{"compound": "beta-Si3N4", "space_group": "P63/m", "system": "B substituting for Si, 16.7% B", "method": "DFT (PBEsol)", "remark": "doubtful: the moment doesn't fit the electron count, so bands are partly filled on this k-mesh", "net spin moment of the cell [μB]": 0.609, "largest spin moment on one atom [μB]": 0.171}
{"compound": "MgCdZn2O4(11-20) surface", "space_group": "No. 156", "system": "slab thickness = 8.3 Å", "method": "PBE+D3", "ionization potential [eV]": 5.54}
{"compound": "Al2PAs", "space_group": "No. 156", "system": "Hg_Al defect (next to 3 As and 1 P), 1 in every 18 substituted", "method": "PBE+D3", "remark": "doubtful: it includes the strain energy of another functional's geometry", "substitution energy [eV]": 2.08}
{"compound": "aluminium tantalate", "system": "(001)-oriented film, with a thickness of about 10 Å", "method": "DFT-LDA", "electron affinity [eV]": 4.22}
{"compound": "SnGe(0 1 0) surface", "space_group": "No. 44", "system": "21.5 Å thick hydrogen-passivated film", "method": "DFT (PBE)", "work function [eV]": 4.50}
{"compound": "Ba2TiSnO6", "space_group": "No. 225", "method": "HSE06 hybrid DFT", "theoretical widest gap near the Fermi level [eV]": 4.883, "theoretical gap between filled and empty levels [eV]": 4.883}
{"compound": "CoNiSi2(1 1 0) surface", "space_group": "No. 26", "system": "slab thickness = 11.0 Å", "method": "DFT (PBE)", "mean distance to the nearest neighbour [Å]": 2.254, "distance between the film's outermost nuclei [Å]": 9.601, "shortest distance between two atoms [Å]": 2.214}
{"compound": "Fe", "system": "(001) film, about 8 Å thick", "method": "DFT-LDA", "remark": "doubtful", "density of states within about 0.2 eV of the Fermi level [states/eV per atom]": 2.244}
{"compound": "In5P3Sb2", "space_group": "No. 160", "method": "PET-OMat-S (machine-learned potential)", "bulk modulus [GPa]": 45}
{"compound": "PbRuO4", "space_group": "No. 113", "method": "DFT (PBEsol)", "lattice constant a [Å]": 4.727, "lattice constant c [Å]": 6.646, "density [g/cm³]": 8.324, "mean distance to the nearest neighbour [Å]": 1.968, "shortest distance between two atoms [Å]": 1.928}
{"compound": "Mn3Ir", "system": "(0001) film, about 8 Å thick", "method": "DFT (PBE)", "density of states within about 0.2 eV of the Fermi level [states/eV per atom]": 1.238}
{"compound": "VSnS4", "space_group": "P2/m", "system": "sheet, 2 layers", "method": "PBE+D3(BJ)", "net magnetic moment [μB per atom]": 0.12}
{"compound": "CoCu2Al", "space_group": "No. 99", "system": "Au_Cu defect (next to 2 Al, 4 Co and 8 Cu), 1 in every 16 substituted", "method": "r2SCAN meta-GGA", "remark": "doubtful: it includes the strain energy of another functional's geometry", "substitution energy [eV]": 0.11}
{"compound": "ZrTiSe2Te2", "space_group": "Pm", "method": "DFT-LDA", "volume [Å³ per atom]": 24.5}
{"compound": "Au2InGa2", "space_group": "No. 194", "method": "DFT (PBEsol)", "density of states within about 0.4 eV of the Fermi level [states/eV per atom]": 0.337}
{"compound": "Sc3Al2N5", "space_group": "C2/m", "system": "(100) surface, 13.2 Å film", "method": "DFT (PBEsol)", "mean distance to the nearest neighbour [Å]": 2.028, "distance between the film's outermost nuclei [Å]": 12.03, "shortest distance between two atoms [Å]": 1.856}
{"compound": "copper(II) oxide", "space_group": "No. 131", "system": "In_Cu defect, 1 in every 16 substituted", "method": "DFT (PBE)", "density of states within about 0.4 eV of the Fermi level [states/eV per atom]": 0.560}
{"compound": "Bi3SbTe6", "space_group": "No. 8", "method": "PBE+D4", "theoretical band gap [eV]": 0.15}
{"compound": "TiNbC2", "space_group": "No. 166", "system": "neutral Ti_Nb defect, cell size N_atoms = 28", "method": "r2SCAN meta-GGA", "mean outward shift of the defect site's first shell of neighbours [Å]": -0.022, "largest shift of a host atom [Å]": 0.022}
{"compound": "B2 TmZn", "method": "WC", "net magnetic moment [μB per atom]": 0.64}
{"compound": "stannic oxide", "space_group": "No. 152", "method": "r2SCAN meta-GGA", "volume [Å³ per atom]": 16.7, "observed": "SnO2 (P42/mnm): volume = 11.92 Å³/atom (diffraction)"}
{"compound": "wurtzite carborundum(10-10) surface", "system": "16.1 Å thick hydrogen-passivated film", "method": "r2SCAN meta-GGA", "ionization potential [eV]": 5.10}
{"compound": "MnCoPtNi", "system": "(110)-oriented film, film thickness ~8 Å, plane indexed on the ordered lattice, Fe replacing the outermost Mn atoms", "method": "DFT (PBEsol)", "net magnetic moment [μB per atom]": 1.48}
{"compound": "2H-tantalum(IV) sulfide", "system": "2D form, 2L", "method": "r2SCAN meta-GGA", "theoretical band gap [eV]": 0.00}
{"compound": "Zr2Si2SO7", "space_group": "No. 8", "method": "HSE06@PBE", "theoretical band gap [eV]": 4.44}
{"compound": "Mg4HfTiO8", "space_group": "No. 17", "method": "B3LYP", "theoretical widest gap near the Fermi level [eV]": 5.559, "theoretical gap between filled and empty levels [eV]": 5.559}
{"compound": "TiSi3O8", "space_group": "P3m1", "method": "MACE-MPA-0 (machine-learned potential)", "formation energy [eV per atom]": -2.98}
{"compound": "YbTlSSe", "space_group": "R3m", "system": "neutral Yb-on-Tl antisite, 28-atom cell, from the pure elements", "method": "MACE-MPA-0 (machine-learned potential)", "remark": "doubtful: it relaxed to a cell whose proportions differ from the given one's by over 8%", "formation energy [eV]": -4.11}
{"compound": "PbGe3", "space_group": "No. 115", "system": "neutral V_Ge defect (next to 2 Ge and 2 Pb), cell size N_atoms = 32", "method": "PBE+rVV10L", "density of states within about 0.4 eV of the Fermi level [states/eV per atom]": 0.321}
{"compound": "HfTiSe2Te2", "space_group": "No. 156", "method": "PBE+D3(BJ)", "lattice constant a [Å]": 3.688, "lattice constant c [Å]": 12.57}
{"compound": "magnesium metasilicate", "space_group": "No. 12", "method": "DFT-LDA", "lattice constant a [Å]": 12.32, "lattice constant b [Å]": 2.883, "lattice constant c [Å]": 5.569}
{"compound": "zinc germanium dinitride(0 1 0) surface", "space_group": "No. 14", "system": "slab thickness = 15.9 Å", "method": "r2SCAN meta-GGA", "remark": "doubtful: it includes the strain energy of another functional's geometry", "surface energy [J/m²]": 1.49}